Computed values

At the DFT-r2SCAN level, cubic AlMn3 (Fm-3m) shows a cell volume per atom of 14.7 Å³ per atom.

According to DFT-PBE, hexagonal In2Eu (P6/mmm) has a cell volume per atom of 28.1 Å³ per atom. In the lab, In2Eu (P63/mmc) shows a volume of 28.11 Å³/atom (diffraction).

According to rev-vdW-DF2, hexagonal SnNaP (P63mc) has a cell volume per atom of 26.2 Å³ per atom.

At the r2SCAN+U level, monoclinic VRhNiO5 (C2/c) shows a cell volume per atom of 12.0 Å³ per atom.

At the optB86b-vdW level, hexagonal phosphorus triiodide (P63) shows a cell volume per atom of 38.4 Å³ per atom.

At the DFT-r2SCAN level, triclinic MoGd2LiO6 (P-1) shows a cell volume per atom of 12.9 Å³ per atom.

At the DFT-r2SCAN level, hexagonal Sc2Cs3Sb3 (P-62m) shows a cell volume per atom of 47.6 Å³ per atom.

At the DFT-PBE level, cubic W15Zr (Pm-3m) (NM calculation) shows a cell volume per atom of 16.4 Å³ per atom.

According to DFT-PBE, tetragonal Ni9Se2S6 (I4/mmm) has a cell volume per atom of 15.5 Å³ per atom.

According to DFT-PBE, rhombohedral niobium nitride (R-3m) has a cell volume per atom of 10.9 Å³ per atom. When NbN (Fm-3m) is measured, the volume is 10.50 Å³/atom (diffraction).

According to DFT-r2SCAN, hexagonal germanium (P-6m2) has a cell volume per atom of 22.9 Å³ per atom. In the lab, Ge (Fd-3m) shows a volume of 22.64 Å³/atom (298 K, diffraction).

According to DFT-r2SCAN, monoclinic antimony telluroiodide (C2/m) has a cell volume per atom of 37.8 Å³ per atom. Experiment gives SbTeI (C2/m) a volume of 34.63 Å³/atom (diffraction).

According to r2SCAN+rVV10, monoclinic ScLu3Te6 (C2/m) has a cell volume per atom of 32.0 Å³ per atom.

At the DFT-PBE level, huntite-type terbium aluminum borate shows a cell volume per atom of 9.3 Å³ per atom. Measurements on it find a volume of 9.06 Å³/atom (100 K, diffraction).

At the r2SCAN+rVV10 level, monoclinic Be11C4N2 (C2/m) shows a cell volume per atom of 7.3 Å³ per atom.

At the r2SCAN+rVV10 level, hexagonal La5Te3 (P63/mcm) shows a cell volume per atom of 32.0 Å³ per atom.

At the DFT-PBE level, tetragonal Au4Li (I4/m) shows a cell volume per atom of 17.2 Å³ per atom.

At the DFT-r2SCAN level, SrRhAsH (P4/nmm) shows a cell volume per atom of 17.9 Å³ per atom.

According to DFT-r2SCAN, monoclinic IrNiSr2O6 (P21/c) has a cell volume per atom of 12.1 Å³ per atom.

At the DFT-r2SCAN level, Sr3MgNb2O9 (P-3c1) shows a cell volume per atom of 12.8 Å³ per atom.

At the r2SCAN+rVV10 level, rhombohedral TlKCl2 (R-3m) shows a cell volume per atom of 31.3 Å³ per atom.

At the DFT-r2SCAN level, rhombohedral BaK4S3 (R-3m) shows a cell volume per atom of 32.9 Å³ per atom.

According to DFT-r2SCAN, Ba2BeH6 (I-42m) has a cell volume per atom of 16.5 Å³ per atom.

According to DFT-PBE, monoclinic ZrNiO3 (P21/c) (NM calculation) has a cell volume per atom of 11.3 Å³ per atom.